Computed values

Q: What does DFT-r2SCAN give for Sc3Se4 (Cmmm)?
A: The volume is 22.8 Å^3/atom.

Task: estimate the DFT-r2SCAN result for Sr5Ta4O15 (P-3m1).
Answer: volume 13.3 Å^3/atom

Q: What does r2SCAN+rVV10 give for Th9O10Te8 (I4/mmm)?
A: The volume is 21.0 Å^3/atom.

Q: What does DFT-r2SCAN give for Na2SrLa2CdTe2O12 (P1)?
A: The volume is 13.5 Å^3/atom.

Task: estimate the DFT-r2SCAN result for WAs2O7 (P2_1/c).
Answer: volume 14.3 Å^3/atom

Q: What does HSEsol give for Cd2Fe(BF4)2F6 (P-1)?
A: The volume is 13.6 Å^3/atom.

Q: What does DFT-HSE06 give for NaAg2Mg2Ga3S8 (P2)?
A: The volume is 22.4 Å^3/atom.

Q: What does DFT-r2SCAN give for NbMnSi (Pnma)?
A: The volume is 14.1 Å^3/atom.
In experiments on NbMnSi (P-62m), the volume is 14.07 Å³/atom (diffraction).

Task: estimate the DFT-r2SCAN result for NiNbO4 (P-1).
Answer: volume 10.4 Å^3/atom

Task: estimate the DFT-r2SCAN result for VB2 (C2/m).
Answer: volume 7.9 Å^3/atom
As measured, VB2 (P6/mmm) has a volume of 7.93 Å³/atom (295 K, diffraction).

Q: What does DFT-r2SCAN give for Sc5Al (P-6m2)?
A: The volume is 23.0 Å^3/atom.

Task: estimate the DFT-r2SCAN result for Pr2IrAg (P2_1/m).
Answer: volume 25.4 Å^3/atom